Simulation summary

Crystal, Symmetry, System, measured, Functional, Remark, Result
K2(OH)Br, "P21/m, No. 11", -, -, r2SCAN+rVV10, -, energy of formation -1.68 eV/atom
CuPtPS2, "Cmc21, No. 36", -, -, r2SCAN, -, calculated band gap 0.13 eV
Li2CaBeN2, "P-421m, No. 113", -, -, r2SCAN, -, calculated least direct gap 2.85 eV
YbNiSb, "F-43m, No. 216", -, -, r2SCAN, -, density 9.32 g/cm³; energy above competing phases 52 meV/atom; cohesive energy 3.84 eV/atom; states at Fermi level 2.22 per eV per atom
BaGaSbO, "Pmn21, No. 31", treated as non-magnetic, -, r2SCAN, -, density 5.45 g/cm³; cohesive energy 4.16 eV/atom
scheelite-type SrMoO4, I41/a, -, volume = 14.55 Å³/atom (diffraction), r2SCAN, -, volume 14.6 Å³/atom
Pd2AuCdTl2, "Cmmm, No. 65", treated as non-magnetic, -, r2SCAN, -, energy of formation -0.19 eV/atom
HgSiSe3, "P21, No. 4", -, -, r2SCAN+rVV10, -, volume 26.7 Å³/atom
BiSbS3, P21/m, -, -, PBEsol, without LO-TO splitting, top optical phonon 303 cm-1
LaRhSi2B, "I4mm, No. 107", -, -, r2SCAN, -, density 6.38 g/cm³; energy above competing phases 320 meV/atom; cohesive energy 5.54 eV/atom; states at Fermi level 0.37 per eV per atom
LiCa2BC2, "P42/mnm, No. 136", -, -, r2SCAN, -, energy of formation -0.19 eV/atom
Tl2Sn2Se3, R-3m, -, -, PBE, -, volume 30.7 Å³/atom